| formula | space group | case | functional | remark | result | experimental value |
|---|---|---|---|---|---|---|
| Cu2In2S3Se | C2 | on the lattice of Cu2Ga2S3Se | DFT (PBEsol) | doubtful: the gap is so narrow that the bands may be inverted | hole effective mass (harmonic mean over directions) 0.188 m₀ | - |
| Bi4AuPdSb4 | C222 | - | DFT (PBE) | - | electronic DOS in a window of about ±0.2 eV centered on the Fermi energy 0.553 states/eV per atom | - |
| GeBi3SbSe7 | P3m1 | - | DFT (r2SCAN) | doubtful: it includes the strain energy of another functional's geometry | E_f -0.3 eV/atom | - |
| ZnCd2CaO4 | P3m1 | - | DFT (PBEsol) | - | volume 15 Å³ per atom | - |
| SbI3 | P6_3 | - | DFT (LDA) | doubtful | lowest zone-center optical phonon frequency (negative if imaginary) 15.95 cm^-1 | - |
| ZnAg | P4/mmm | starting from the P4/mmm structure | revPBE+D3(BJ) | - | electronic DOS in a window of about ±0.2 eV centered on the Fermi energy 0.236 states/eV per atom; mean carrier speed at the Fermi energy 14.62 10⁵ m/s | - |
| WGe2 | I4/mmm | under an applied pressure of 3 GPa | DFT (PBEsol) | - | lowest zone-center optical phonon frequency (negative if imaginary) 176.5 cm^-1 | - |
| Cr2WHfN4 | P3m1 | -1% biaxial strain in the (0001) plane | DFT (PBEsol) | doubtful | strain along the (0001) plane normal 0.502 % | - |
| Mo5W3N8 | P-3m1 | - | DFT (r2SCAN) | doubtful: the cells may differ in a second way, such as a distortion that only some of them made, so their differences needn't come from the stated change | density 11.81 g/cc; mean nearest-neighbour (NN) spacing 2.175 Å; unit cell dimension a 5.692 Å; length of lattice vector c 5.728 Å | - |
| Nb3Mn3YGe6 | P6mm | -1.6% (0001) biaxial strain | MACE-MPA-0 (machine-learned potential) | - | volume 17 Å³ per atom | - |
| SrGa2As2 | P21/c | -3% biaxial strain in the (001) plane | DFT (PBE) | doubtful: the k-points may have missed a band edge, or a crossing of bands | hole effective mass (harmonic mean over directions) 0.728 m₀ | - |
| Cu2Co | Fm-3m | - | optB88-vdW | - | computed band gap 0.0 eV | - |
| CoPdSe2 | R-3m | - | PET-OMat-S (machine-learned potential) | - | E_f -0.2 eV/atom | - |
| LiPt2Fe | P4/mmm | using the FePt2Ni cell parameters | DFT (PBEsol) | - | net spin moment 0.9 μ_B/atom | - |
| ZnCoO2 | P3m1 | FM | DFT (PBE) | doubtful | electronic DOS in a window of about ±0.4 eV centered on the Fermi energy 0.370 states/eV per atom; degree of spin polarisation around E_F -80.68 % | - |
| Cu2Cs2Cl3I3 | Cm | - | DFT (PBE) | - | degree of spin polarisation around E_F -37.36 % | - |
| GeTaCSn | Pmm2 | - | DFT (PBEsol) | - | electronic DOS in a window of about ±0.2 eV centered on the Fermi energy 0.496 states/eV per atom; mean carrier speed at the Fermi energy 4.725 10⁵ m/s | - |
| Sn3SiO8 | P2/m | - | DFT (r2SCAN) | - | hole effective mass (harmonic mean over directions) 1.620 m₀ | - |
| AuCu5Sn6 | C2/m | +1.5% biaxial strain in the (010) plane | PET-OMat-S (machine-learned potential) | - | E(ε) − E(0) 3.026 meV per atom; mean in-plane stress σ_∥ (positive = tensile) 1.488 GPa | - |
| PtMnSb | F-43m | - | DFT (PBEsol) | - | volume 19 Å³ per atom | volume 19.86 Å³/atom (diffraction) |
| cubic ZrBaO3 | - | relaxed from orthorhombic Amm2 | DFT (r2SCAN) | - | volume 15 Å³ per atom | volume 14.73 Å³/atom (diffraction) |
| Mg4CdS3Se2 | R3m | - | PET-MAD-S 1.6 (machine-learned potential) | - | E_f -1.4 eV/atom | - |
| NbGe2Sb | R3m | using the VGe2Sb cell parameters | SCAN | - | computed band gap 0.0 eV | - |
| CoFe7 | Cmmm | shear strain of +2.4% between the [010] and [001] directions | DFT (PBE) | - | mean nearest-neighbour (NN) spacing 2.457 Å; minimum distance from Co to its nearest neighbors 2.450 Å; d_max from Co to its first coordination shell 2.464 Å | - |
| 1T-TiSe2 | P-3m1 | +0.5% (0001) biaxial strain | PBE+D3(BJ) | - | unit cell dimension a 3.499 Å; length of lattice vector c 5.842 Å; density 5.518 g/cc; mean nearest-neighbour (NN) spacing 2.544 Å; minimum distance from Ti to its nearest neighbors 2.544 Å; d_max from Ti to its first coordination shell 2.544 Å | unstrained TiSe2 (P-3m1): a = 3.54 Å; unstrained TiSe2 (hexagonal, P-3m1): density 5.26 g/cm³ |
| 2H-SiC | P6_3mc | under an applied pressure of 10 GPa | GW (G₀W₀@PBE) | - | computed minimum direct energy gap 5.064 eV | SiC (cubic, F-43m) at ambient pressure: smallest direct gap 6.0 eV (300 K) |
| TiZrSi2 | Cmmm | - | RPBE | doubtful | electronic DOS in a window of about ±0.2 eV centered on the Fermi energy 0.517 states/eV per atom | - |
| Zn4SSe2Te | Pmm2 | -2% [100] uniaxial strain | MACE-MPA-0 (machine-learned potential) | - | E(ε) − E(0) 2.013 meV per atom; uniaxial tensile stress (negative in compression) -1.349 GPa | - |
| CdI2-type PtSe2 | - | (0001)-plane biaxial strain: +1.5%, cell clamped out of plane | PBE+D3(BJ) | - | mean nearest-neighbour (NN) spacing 2.544 Å; minimum distance from Se to its nearest neighbors 2.544 Å; d_max from Se to its first coordination shell 2.544 Å | - |
| CaCdZn2O4 | Amm2 | - | vdW-DF-C09 | - | conduction-band effective mass 0.21 m₀ | - |
| Hf2CP | R-3m | - | DFT (PBE) | - | electronic DOS in a window of about ±0.2 eV centered on the Fermi energy 0.300 states/eV per atom; mean carrier speed at the Fermi energy 6.910 10⁵ m/s | - |
| W3VZr2 | Cmmm | - | DFT (LDA) | - | electronic DOS in a window of about ±0.2 eV centered on the Fermi energy 1.036 states/eV per atom | - |